Computed values

formula	space group	case	theory	remark	result	experimental value
HfTe (hafnium telluride)	No. 187	-	DFT-LDA	-	DOS near EF (about ±0.2 eV) 0.122 states/eV per atom	-
titanium nitride (TiN)	No. 225	lattice fixed to that of ZrN	DFT-LDA	without LO-TO splitting	highest Γ-point phonon frequency 279 cm^-1	-
InGa3Se2S2	No. 156	-	PBE0@PBE	-	calculated Eg^dir 2.394 eV	-
HfSnS4 (hafnium tin sulfide)	-	2D form	DFT (PBEsol)	-	ionization potential 6.50 eV	-
W3MoO12 (tungsten molybdenum oxide)	No. 75	(001) biaxial strain, ε = -1.5%	DFT (PBE)	-	calculated Eg^dir 0.864 eV	-
MoNbAg2Al4 intermetallic	No. 25	(100) in-plane biaxial strain of -2.4%, no out-of-plane cell relaxation	DFT (PBE)	-	DOS near EF (about ±0.2 eV) 0.576 states/eV per atom	-
antimony sulfide (Sb2S3)	No. 166	(0001) in-plane biaxial strain of +2.4%, no out-of-plane cell relaxation	PBE+D3(BJ)	-	softest optical mode frequency at q = 0 (negative if unstable) 51.74 cm^-1	-
Cd5HgS3Se3	Cm	+3% biaxial strain in the (001) plane	Stillinger-Weber (force field)	-	mean atomic volume 27.3 Å³/atom	-
AsGa3N4	No. 156	-	DFT (PBEsol)	without LO-TO splitting	highest Γ-point phonon frequency 612 cm^-1	-
GeSiCSn	No. 156	-	DFT-LDA	-	DOS near EF (about ±0.2 eV) 0.077 states/eV per atom	-
PbZr3O4F6	No. 225	at 12 GPa	r2SCAN meta-GGA	-	calculated Eg^dir 3.888 eV	-
BaSrZr2O6 (barium strontium zirconium oxide)	No. 38	(001) biaxial strain, ε = -1%	rigid-ion Morse (force field)	doubtful	mean atomic volume 14.4 Å³/atom	-
Ca3AsPO8	No. 160	lattice fixed to that of Ca3SbPO8	DFT (PBEsol)	-	calculated band gap 3.94 eV	-
LiMgF3 (lithium magnesium fluoride)	No. 63	-	HSE06@PBE	-	calculated Eg^dir 9.278 eV	-
NbSiC2	No. 156	-	DFT (PBEsol)	-	DOS near EF (about ±0.4 eV) 0.283 states/eV per atom	-
CdZnTe2 (cadmium zinc telluride)	No. 156	uniaxial strain ε = -2% along [11-20]	bond-order (force field)	-	strain energy Es 1.317 meV atom⁻¹; longitudinal stress in uniaxial tension (+) or compression (−) -0.747 GPa	-
CdZnO2 (cadmium zinc oxide)	No. 156	-	HSE03	-	calculated Eg^dir 0.944 eV	-
4H-silicon carbide	No. 186	(0001) biaxial strain, ε = -1.5%	DFT (PBEsol)	-	softest optical mode frequency at q = 0 (negative if unstable) 188.1 cm^-1; mean high-frequency relative permittivity 7.159	unstrained SiC (4-layer polytype, P63mc): electronic permittivity 6.78 (along c, fit to measured refractive indices)
SrAuSi3 (strontium gold silicide)	No. 107	(001) biaxial strain, ε = +1.5%	r2SCAN meta-GGA	doubtful	strain energy Es 4.244 meV atom⁻¹	-
Mg2CdZnO4 (magnesium cadmium zinc oxide)	No. 156	P3m1-type order, 30% pairs of dissimilar atoms	SevenNet-0 (machine-learned potential)	-	E_rel (reference: P3m1 ordering, 20% unlike pairs) 2.943 meV atom⁻¹	-
Nb4SiCN2	No. 12	-	SevenNet-0 (machine-learned potential)	-	B0 167 GPa	-
B20 cobalt monosilicide	No. 198	-	DFT (PBEsol)	without LO-TO splitting	highest Γ-point phonon frequency 441 cm^-1	highest zone-centre phonon 420 cm⁻¹ (single crystal, infrared reflectivity)
TiNb intermetallic	No. 156	-	DFT (PBEsol)	-	mean atomic volume 17.3 Å³/atom	-
iron (Fe)	No. 139	(001) in-plane biaxial strain of +2.4%, no out-of-plane cell relaxation	DFT (PBE)	-	DOS near EF (about ±0.4 eV) 1.421 states/eV per atom; frequency of the highest optical mode at Γ in the computed cell 251.4 cm^-1; max. atomic spin moment ms 1.700 Bohr magnetons; strain energy Es 19.70 meV atom⁻¹; half-trace of the in-plane stress tensor (compression negative) 11.57 GPa	unstrained Fe (fcc, Fm-3m): ordered moment 0.7 μB (for Fe, metastable fcc phase)